Simulation summary

Formula & Space group & System & experiment & Method & Remark & Conduction band minimum below the vacuum level [eV] \\
\hline
CdZnS2 & P3m1 & (11-20) surface, 7.9 Å film & - & PBE+D3 & - & 4.01 \\
Ga$_2$O$_3$ & - & (100)-oriented film, ~12 Å thick, outermost Ga replaced by Al & - & HSE06@PBE & - & 3.75 \\
wurtzite GaP & P6$_3$mc & (10-10) face, d$_{slab}$ = 10.1 Å & GaP (F-43m): electron affinity 3.61 eV & LDA & - & 4.00 \\
ZrHf$_2$S$_6$ & C2/m & ultrathin sheet, 1L & - & RPBE & - & 5.04 \\
ordered Sn$_{0.5}$Ge$_{0.5}$Bi$_2$Te$_4$ & C2/m & ultrathin sheet, 1L & - & HSE06@PBE & - & 4.08 \\
CrOCl & - & sheet & - & PBEsol & - & 4.91 \\
BN & F-43m & (1 1 0) face, d$_{slab}$ = 15.3 Å & BN (cubic, F-43m): electron affinity -0.3 eV & PBEsol & - & 4.30 \\
AlAgTe$_2$ & I-42d & (1 1 0) face, d$_{slab}$ = 6.6 Å & - & PBEsol+D3(BJ) & - & 4.72 \\
chalcopyrite GaAgS$_2$ & - & (1 1 0) face, d$_{slab}$ = 12.0 Å & - & PBE0@PBE & - & 3.71 \\
IrTaS$_4$ & Pmn2$_1$ & ultrathin sheet, 1L & - & PBE+D3(BJ) & - & 5.32 \\
Al$_3$P$_2$As & Imm2 & (0 1 0) face, d$_{slab}$ = 5.9 Å & - & PBE & - & 5.12 \\
Ga$_3$PAs$_2$ & Imm2 & (1 0 0) face, d$_{slab}$ = 3.9 Å & - & PBEsol & - & 3.74 \\
AlGaInAs$_3$ & P3m1 & (11-20) face, d$_{slab}$ = 8.3 Å & - & LDA & - & 4.07 \\
wurtzite MgTe & - & (11-20) face, d$_{slab}$ = 6.8 Å & - & r²SCAN+rVV10 & - & 2.82 \\
LiSbO$_2$ & P4mm & ultrathin sheet, N = 2 layers & - & HSE06@PBE & doubtful & 2.89 \\
NaLuO2 & I41/amd & (001) surface, 5.0 Å film & - & HSE06 & - & 1.51 \\
Sn$_3$PbO$_8$ & Cmmm & (0 1 0) face, d$_{slab}$ = 10.3 Å & - & HSE06@PBE & - & 7.03 \\
2H-WS2 & P63/mmc & sheet, 4 layers & WS2 (R3m): electron affinity 3.62 eV (film, 1 layer, inverse photoemission with UPS) & rev-vdW-DF2 & - & 4.28 \\
Sn2SSe3 & Pm & sheet, 1 layer & - & rev-vdW-DF2 & doubtful & 5.53 \\
chalcopyrite MgSiP$_2$ & - & (1 1 0) face, d$_{slab}$ = 8.1 Å & - & LDA & - & 4.53 \\
cubic AlN & F-43m & (1 1 0) face, d$_{slab}$ = 6.2 Å & AlN (wurtzite, P63mc): electron affinity 1.9 eV (298 K) & PBEsol+D3(BJ) & - & 3.29 \\
In$_2$Bi$_2$As$_3$Br$_3$ & Cm & ultrathin sheet, 1L & - & r²SCAN+D4 & doubtful & 4.75 \\
ZrO2 & P42/nmc & (100) surface, 5.4 Å film & ZrO2 (phase not stated): electron affinity 2.07 eV & PBE & - & 2.09 \\
ordered Ga$_{0.4}$Al$_{0.6}$As & R3m & (11-20) face, d$_{slab}$ = 8.1 Å & - & PBEsol & - & 4.18 \\